DFT results

Compound  Symmetry  Case  measured  Method  Remark  Result
trigonal Te  P3121  (10-11) surface, 11.6 Å film  -  MACE-MPA-0 (machine-learned potential)  doubtful  surface energy 0.37 J/m²
diniobium carbide  #164  (10-10) slab, 5.4 Å film  -  revPBE  -  electronic DOS in a window of about ±0.2 eV centered on the Fermi energy 0.971 states/eV per atom
Bi2FeAlO6  R3  neutral Al-on-Bi antisite (site 2 of 2), 40-atom cell  -  PBEsol  not the ground state  mean outward displacement of first-shell atoms from the defect site -0.281 Å; maximum host-atom displacement 0.464 Å
CdZn5O6  P3m1  Fe substituting for Zn (site 2 of 5), 1 in 20  -  HSE06  doubtful: the moment doesn't fit the electron count, so bands are partly filled on this k-mesh  calculated largest gap near EF 1.401 eV; calculated HOMO-LUMO gap 0.000 eV; total spin magnetic moment of the cell 4.5 μ_B; largest atomic spin magnetic moment 3.660 μ_B
wurtzite InN  P63mc  Hg substituting for In, 1 in 18  -  r2SCAN  -  cell parameter a 3.553 Å; c 5.760 Å; doped-site bond distance d_avg, averaged over the 4 nearest neighbours 2.297 Å; relative variation of the volume per atom 0.678 %
Ti4Nb3Al9  #123  V_{Al}[0] center (next to 8 Al and 4 Ti), 32-atom cell, from the pure elements  -  PBEsol  -  ΔEf 1.38 eV
Hf4Co7Ge6  #229  -  -  PBE  -  electronic DOS in a window of about ±0.4 eV centered on the Fermi energy 0.452 states/eV per atom
hcp iron  #194  (0001) slab, 7.7 Å film  Fe (Im-3m): work function = 4.5 eV (approximate value)  PBEsol  doubtful  E_vac − EF 5.32 eV
copper  -  slab model of the (111) surface, about 8 Å thick, with Au for the outermost Cu  -  r2SCAN  -  electronic DOS in a window of about ±0.2 eV centered on the Fermi energy 0.267 states/eV per atom
GeSb2Se4  #160  atomically thin sheet, 1 layer  -  rev-vdW-DF2  doubtful  electron affinity (EA) 5.75 eV
high-temperature tetragonal niobium oxyphosphate  -  V_{Nb}[0] center, 28-atom cell, from the pure elements  -  PBEsol  doubtful: it includes the strain energy of another functional's geometry  ΔEf 18.50 eV
MoAlSi  P3212  (0001) surface, 8.8 Å film  -  PET-MAD-S 1.6 (machine-learned potential)  -  surface energy 2.33 J/m²
BAl3N4  P-43m  Si substituting for B, 1 in 4  -  LDA  -  cell parameter a 4.200 Å; doped-site bond distance d_avg, averaged over the 4 nearest neighbours 1.773 Å; relative variation of the volume per atom 2.296 %
stishovite (silica)  -  (100) slab, 8.4 Å film  bulk SiO2 (P42/mnm): optical gap = 8.75 eV (single crystal, 290 K, optical absorption threshold)  HSE06@PBE  -  calculated E_gap 6.55 eV
BaHCl  -  (100) film, about 9 Å thick, with Pb for the outermost Ba  -  LAK  -  valence band maximum below the vacuum level 5.15 eV
Ga2AlAs2Sb  #31  (100) slab, 8.2 Å film  -  PBEsol  -  calculated minimum vertical band gap 1.010 eV